* AgZr3 (I4/mmm): HSE06 V/N 21.4 Å³ per atom [measured: AgZr3 (P4/mmm): volume = 20.78 Å³/atom (diffraction)]
* L10 VPt, +4.5% equibiaxial strain in (100): HSE06 DOS within ~0.2 eV of EF 0.479 states/eV per atom, mean Fermi velocity ⟨vF⟩ 6.453 10⁵ m/s, total energy per atom referenced to zero strain 103.4 meV/atom, mean in-plane stress (negative in compression) 24.04 GPa
* ordered Ga0.2Al0.8Sb (I-4m2): r2SCAN theoretical Eg 1.17 eV [measured: Ga0.2Al0.8Sb (alloy, F-43m): band gap = 1.49 eV (300 K, cast ingot, p-type 8.6e17 to 2.8e18 cm-3, optical)]
* ordered YFe2Si1.5Ge0.5 (Amm2): PBEsol E_f -0.71 eV atom⁻¹
* ZrNbC2 (R3m): PBEsol lowest zone-center optical phonon frequency (negative if imaginary) 160.2 cm⁻¹
* MgAgPdAu (Pmmm): PBEsol E_f -0.46 eV atom⁻¹
* ScAgGa2 (P4/mmm): r2SCAN V/N 17.5 Å³ per atom
* WPtAu (I4mm): HSEsol V/N 15.5 Å³ per atom
* BaSrAlTaO6 (F-43m): LMBJ conduction-band effective mass 1.08 m_e
* WPtCd (P4/nmm): r2SCAN DOS within ~0.2 eV of EF 0.419 states/eV per atom, Voigt–Reuss–Hill shear modulus 43.06 GPa, E_VRH 118.5 GPa, elastic stiffness c11 384.2 GPa, elastic stiffness c12 81.34 GPa, elastic stiffness c13 86.75 GPa
* ordered MgSiP0.5Sb0.5As (C2), +3% equibiaxial strain in (001): HSE06 theoretical minimum direct band gap 1.558 eV
* wurtz-stannite Cu2CdSiSe4, [100]–[001] shear strain: +4.5%: PET-OMat-S (machine-learned potential) total energy per atom referenced to zero strain 3.128 meV/atom, shearing stress 0.965 GPa
* Zr2SnS5Se (P3m1): HSE06+D3(BJ) theoretical Eg 1.05 eV
* GaGeIO6 (P312): PBEsol (remark: doubtful) ε∞ (isotropic average) 6.125, orientationally averaged refractive index in the long-wavelength limit 2.475
* Mg2CdHg4S7 (R3m), +1% equibiaxial strain in (0001): PBEsol V/N 24.7 Å³ per atom
* Sc2SbBi (P63/mmc), +1% equibiaxial strain in (0001): r2SCAN (0001) out-of-plane strain -0.833 %